When cubic Cs2AgSbBr6 is calculated with DFT-HSE06, the calculated bandgap energy is 1.63 eV. As measured, it has a band gap of 1.64 eV (double perovskite, indirect).
We ran PBEsol+DMFT on Ca3VO4 [P2/c] and found that its largest screened d-shell local moment in the paramagnetic phase is 2.932 μB and its maximum equal-time d-shell moment is 3.002 μB.
When MgHg4Se3Te2 [R3m, no. 160] is calculated with DFT-HSE06, the atomic volume is 31.2 Å^3/atom.
We ran DFT-r2SCAN on AgGaGeSe4 [I-4, no. 82] (+2.4% uniaxial strain along [100]) (remark: without LO-TO splitting) and found that its highest-frequency Γ mode without LO–TO splitting is 271 cm-1.
When HfScB4 [P6/mmm] (1 + 1 superlattice) is calculated with DFT-r2SCAN, the near-Fermi-level density of states (DOS, window half-width ≈ 0.4 eV) is 0.205 states/eV per atom, the ħω_p (directional average) is 5.529 eV, the free-carrier plasma energy in the ab plane is 5.549 eV, the c-axis unscreened plasma energy is 5.489 eV, the direction-averaged ρλ is 12.03 10⁻¹⁶ Ω m² and the (ρλ)_ab is 11.68 10⁻¹⁶ Ω m².
We ran AM05 on HgZn3STe3 [Amm2, no. 38] (remark: doubtful: it includes the strain energy of another functional's geometry) and found that its heat of formation is -0.37 eV per atom.
When SnCSi [Imm2, no. 44] is calculated with DFT-PBEsol, the atomic volume is 16.9 Å^3/atom.
We ran PET-MAD-S 1.6 (machine-learned potential) on Zr2InC [R3m] (remark: without LO-TO splitting) and found that its highest-frequency Γ mode without LO–TO splitting is 533 cm-1.
When IrGe2 [Fm-3m, no. 225] is calculated with DFT-PBEsol, the calculated bandgap energy is 0.00 eV.
We ran AM05 on Fe6Sn3Si2Ge [Immm] and found that its heat of formation is -0.04 eV per atom.
When CrCu2ScN [P4/mmm] is calculated with rev-vdW-DF2 (remark: doubtful: a reported test of magnetic order or of stability may not show what is said of it), the net magnetization is 0.18 Bohr magnetons per atom.
We ran DFT-r2SCAN on ZnMgPtSb [F-43m, no. 216] and found that its calculated density is 9.323 g/cm^3, its average nearest-neighbour interatomic distance is 2.865 Å, its lattice parameter a is 6.616 Å and its mean distance d_avg of the 8 nearest atoms from the Zn site is 2.865 Å.
We ran DFT-HSE06 on Cd2SnSiP4 [I-4, no. 82] and found that its calculated bandgap energy is 1.96 eV.
When Cu2InGaS4 [I-42m] is calculated with M08-HX, the calculated bandgap energy is 4.10 eV.
When RuPtRhAl3 [Amm2, no. 38] is calculated with DFT-PBEsol, the heat of formation is -0.72 eV per atom.
When ScVO4 [Cmcm, no. 63] is calculated with DD-PBE0, the calculated lowest direct band-gap energy E_dir is 5.320 eV. Experimentally, ScVO4 (I41/amd) has an optical gap of 3.49 eV (77 K, lowest band of the luminescence excitation spectrum).
When Ga2AlN3 [I-4m2] (-1.6% uniaxial strain along [110]) is calculated with WC, the total energy per atom referenced to zero strain is 1.482 meV per atom and the tension-positive uniaxial stress is -2.608 GPa.
We ran DFT-HSE06 on Nb2Pt [P4/nmm, no. 129] (remark: without LO-TO splitting) and found that its highest-frequency Γ mode without LO–TO splitting is 255 cm-1.
We ran HSE12s on TiCuZnGa [Pmmm, no. 47] and found that its near-Fermi-level density of states (DOS, window half-width ≈ 0.2 eV) is 0.524 states/eV per atom and its Fermi-surface average of vF is 4.694 10⁵ m/s.
We ran DFT-HSE06 on Hf2ZrGa3Al6 [Fmmm, no. 69] and found that its calculated bandgap energy is 0.00 eV.
We ran DFT-PBEsol on CrFeB2 [Amm2, no. 38] (remark: without LO-TO splitting) and found that its highest-frequency Γ mode without LO–TO splitting is 803 cm-1.
When ordered In1.5Al0.5Se3 [R3, no. 146] (+1.5% biaxial strain in the (0001) plane, other dimensions held) is calculated with DFT-r2SCAN, the average nearest-neighbour interatomic distance is 2.643 Å, the min. Al–1NN distance is 2.587 Å and the longest Al bond length in the first coordination shell is 2.642 Å.
We ran rSCAN on ordered Al0.5Ga1.5Te3 [P1, no. 1] (remark: doubtful: it includes the strain energy of another functional's geometry) and found that its heat of formation is -0.44 eV per atom.
When VRhGe [F-43m, no. 216] is calculated with DFT-r2SCAN, the atomic volume is 15.9 Å^3/atom.
When PdNi2Ga [P4/mmm] is calculated with DFT-r2SCAN, the atomic volume is 12.4 Å^3/atom.
When Mo3Ag [Pm-3n, no. 223] is calculated with MACE-MPA-0 (machine-learned potential), the lowest optical phonon frequency at Γ (imaginary shown as negative) is 73.15 cm-1.
We ran HSE06+BSE on BaSrS2O8 [P-3m1, no. 164] and found that its binding energy of the lowest zero-momentum exciton is 1.182 eV and its BSE refractive index at 589 nm is 1.647.
When NaHgSbSe4 [I-4] is calculated with DFT-PBEsol, the calculated lowest direct band-gap energy E_dir is 1.174 eV.
When T′-La2CuO4 (-1.5% biaxial strain in the (100) plane) is calculated with DFT-HSE06, the near-Fermi-level density of states (DOS, window half-width ≈ 0.2 eV) is 0.085 states/eV per atom, the total energy per atom referenced to zero strain is 4.404 meV per atom and the ⟨σ∥⟩ (tension positive) is -3.292 GPa.
When LiNb3O8 [C2/c, no. 15] is calculated with r2SCAN+D3(BJ), the harmonic average of the effective mass of holes over crystal directions is 1.912 m₀.
We ran MACE-MPA-0 (machine-learned potential) on Nb3Ta2Mo4 [P-3m1, no. 164] and found that its Hill-averaged shear modulus GH is 72.28 GPa, its Young's modulus (Voigt–Reuss–Hill average) is 197.8 GPa, its elastic tensor component C11 is 350.8 GPa, its elastic tensor component C12 is 191.6 GPa, its elastic tensor component C13 is 220.5 GPa and its elastic tensor component C33 is 293.0 GPa.
We ran MACE-MPA-0 (machine-learned potential) on Y3RuNi2 [P4/mmm, no. 123] and found that its heat of formation is -0.37 eV per atom.